First-principles data

With PBEsol, we obtain for Hf2TiTaN4 [I-4m2] an incompressibility of 303 GPa. Calculations on hcp Mg [No. 194] with r2SCAN yield a resistivity–mean free path product in the basal plane of 11.10 10⁻¹⁶ Ω m² and a ρ_0λ along c of 10.05 10⁻¹⁶ Ω m². With r2SCAN, we obtain for L12 ScAl3 [No. 221] an electronic mean free path ℓ at 300 K of 22.73 nm. With PBEsol, we obtain for MgZnSe2 [No. 156] (biaxial ε_∥ = +1%, (0001) plane) (remark: without LO-TO splitting) a top zone-centre optical mode of 288 cm⁻¹. With PBEsol, we obtain for body-centered cubic Rb (at 1.5 GPa) a lattice parameter along the a axis of 5.044 Å, a mass per unit volume of 2.212 g cm⁻³, an average nearest-neighbor distance ⟨d_NN⟩ of 4.368 Å, a shortest Rb–X distance (X in the first shell) of 4.368 Å, a maximum distance from Rb to its first-shell neighbors of 4.368 Å and a relative volume variation of -25.56 %. In the lab, Rb (bcc, Im-3m) at ambient pressure shows a = 5.7 Å and a density of 1532 kg/m³ (293 K). Calculations on In [No. 139] with r2SCAN yield a N(E) within ~0.4 eV of E_F of 0.413 states/eV per atom. With PBEsol, we obtain for CaGa [No. 63] (cell parameters taken from CaSi) a N(E) within ~0.2 eV of E_F of 0.694 states/eV per atom, a Fermi-surface average of v_F of 3.950 10⁵ m/s, a direction-averaged Drude plasma frequency of 4.080 eV and a ρ_0λ averaged over transport directions of 14.31 10⁻¹⁶ Ω m². Calculations on SnSi3 [No. 156] (cell parameters taken from GeSi3) with LDA yield a calculated E_g of 0.00 eV. With PBE, we obtain for V [Im-3m] a Θ_D (elastic) of 364.0 K. As measured, V (Im-3m) has a Debye temperature of 400 K (low-temperature limit). With PET-OMAD-S (machine-learned potential), we obtain for CaGaGeH [No. 156] (remark: without LO-TO splitting) a top zone-centre optical mode of 1177 cm⁻¹. With EAM (force field), we obtain for NiCuAl [No. 156] (remark: doubtful: it relaxed to a cell whose proportions differ from the given one's by over 8%) a V/N of 13.1 A^3/atom. With MACE-MPA-0 (machine-learned potential), we obtain for BaAu2 [P6/mmm] (-1% biaxial strain in the (10-10) plane) a V/N of 29.3 A^3/atom. Measurements on unstrained BaAu2 (P6/mmm) find a volume of 27.44 Å³/atom (diffraction). Calculations on HfZrC [No. 160] with PBEsol yield a N(E) within ~0.2 eV of E_F of 0.499 states/eV per atom, a Fermi-surface average of v_F of 3.923 10⁵ m/s, a G_VRH of 76.10 GPa, a Young's modulus (Voigt–Reuss–Hill average) of 192.7 GPa, an elastic stiffness coefficient c11 of 295.4 GPa and an elastic stiffness coefficient c12 of 70.42 GPa. With r2SCAN, we obtain for MoWN2 [No. 187] a resistivity–mean free path product in the basal plane of 6.105 10⁻¹⁶ Ω m² and a ρ_0λ along c of 4.893 10⁻¹⁶ Ω m². Calculations on bcc Na (biaxial ε_∥ = +0.5%, (110) plane) with PBEsol (remark: doubtful) yield an average nearest-neighbor distance ⟨d_NN⟩ of 3.604 Å, a shortest Na–X distance (X in the first shell) of 3.604 Å and a maximum distance from Na to its first-shell neighbors of 3.631 Å. With MACE-MPA-0 (machine-learned potential), we obtain for TiVGe2 [No. 123] a lowest zone-center optical phonon frequency (negative if imaginary) of 47.15 cm⁻¹.